Computed values

DFT-LDA run on SrRuO3 (Imma) finished: near-Fermi-level density of states (DOS, window half-width ≈ 0.4 eV) = 0.666 states/eV per atom, spin polarization near E_F = -9.74 %, largest atomic spin magnetic moment = 0.898 μ_B; vs expt.: SrRuO3 (Pnma): ordered moment 1.4 μB (for Ru, at a low temperature, by neutron diffraction, on a powder)
DFT (PBE) run on SiO2 (I-4), (110) surface, 6.3 Å film finished: E_vac − E_VBM = 8.13 eV; vs expt.: SiO2 (amorphous): ionisation energy 9.4 eV
PW91 run on CaZrCo4Si4(010) slab (C2/m), d_slab = 5.7 Å finished: near-Fermi-level density of states (DOS, window half-width ≈ 0.2 eV) = 0.781 states/eV per atom
MACE-MPA-0 (machine-learned potential) run on L12 Ni3Mn (Pm-3m), Al substituting for Mn, 1 in 8 finished: ΔE_sub = -1.11 eV
DFT (PBEsol) run on Fe4Ni (C2/m), (100) surface, 11.5 Å film finished: mean nearest-neighbour distance = 2.380 Å, film thickness measured between the outermost atomic centers = 10.22 Å, minimum atomic pair distance r_min = 2.338 Å
r2SCAN meta-GGA run on hcp Ag(0001) slab, d_slab = 19.1 Å (remark: doubtful: it includes the strain energy of another functional's geometry) finished: surface energy σ = 0.93 J/m2; vs expt.: Ag (Fm-3m): mean surface energy 1.13 J/m²
revPBE+D3(BJ) run on InAlO3(11-20) slab (R3c), d_slab = 7.7 Å finished: computed lowest direct band-gap energy E_dir = 1.993 eV
HSE03 run on ZrSnS2Se2 (Pm), isolated sheet, layer number N = 1 (remark: doubtful) finished: E_vac − E_VBM = 6.27 eV
Stillinger-Weber (force field) run on Hg3Zn3Te4Se2 (Cm) finished: atomic volume = 28.9 A^3/atom
rev-vdW-DF2 run on PbO (Pmn2_1), isolated sheet, layer number N = 1 finished: cleaving energy = 0.28 J/m2
PET-OMat-S (machine-learned potential) run on B32 NaTl(001) slab, d_slab = 13.4 Å finished: surface energy σ = 0.32 J/m2
DFT (PBEsol) run on BAs, Ge_As in a sheet, 1 of 16 replaced (remark: doubtful) finished: net spin magnetic moment per cell = 0.500 μ_B, largest atomic spin magnetic moment = 0.021 μ_B
r2SCAN+rVV10 run on Mo2ReS6 (Cm) (remark: doubtful) finished: near-Fermi-level density of states (DOS, window half-width ≈ 0.4 eV) = 0.368 states/eV per atom
DFT (PBEsol) run on GeSi2 (Cm), V_Si[0] (site 2 of 8), calculated in a cell of 36 atoms finished: computed highest occupied to lowest unoccupied eigenvalue gap = 0.000 eV
DFT (PBE) run on Co3NiSi8 (I4/mmm), Ni_Co[0] (site 1 of 2), calculated in a cell of 24 atoms finished: near-Fermi-level density of states (DOS, window half-width ≈ 0.4 eV) = 0.235 states/eV per atom
HSE06@PBE run on MgCdGa4O8 (F-43m), neutral O vacancy (next to 1 Cd and 3 Ga), 28-atom cell finished: computed largest energy gap near the Fermi level = 1.660 eV, computed highest occupied to lowest unoccupied eigenvalue gap = 1.660 eV